Calculated properties

1. Fe2SSe, sheet, -1.5% uniaxial strain along a shortest lattice vector: PBE0 calculated bandgap 0.0 eV
2. LiBr (P63/mmc), -3% biaxial strain in the (10-10) plane, other dimensions held: PBE0 calculated bandgap 7.0 eV [experimental value: unstrained LiBr (NaCl structure, Fm-3m): band gap = 7.95 eV]
3. ordered In0.5Ga0.5S (P-6m2): PBE+D3(BJ) calculated bandgap 1.0 eV
4. ZrSi2Nb2N5 (R3m): DFT-LDA calculated bandgap 0.0 eV
5. Föppl-structure dilithium peroxide, (0001)-plane biaxial strain: -1.5%: PBE0@PBE calculated bandgap 5.2 eV [experimental value: unstrained LiO (P63/mmc): optical gap = 3.0 eV (powder, 295 K, UV/Vis diffuse reflectance)]
6. Li2HfMoO6 (R3), -1% uniaxial strain along [0001]: GGA-PBEsol calculated bandgap 2.5 eV
7. lanthanum gallium oxide (Imma): GGA-PBEsol calculated bandgap 3.5 eV [experimental value: LaGaO3 (orthorhombic perovskite, Pnma): band gap = 4.4 eV]
8. nickel thiophosphate (C2/m), (001)-plane biaxial strain: +0.5%: DFT-LDA calculated bandgap 0.3 eV [experimental value: NiPS3 (C2/m): optical gap = 1.8 eV (roughly, the onset of absorption above weak d–d peaks, between 10 and 400 K, by spectroscopic ellipsometry, on a single crystal)]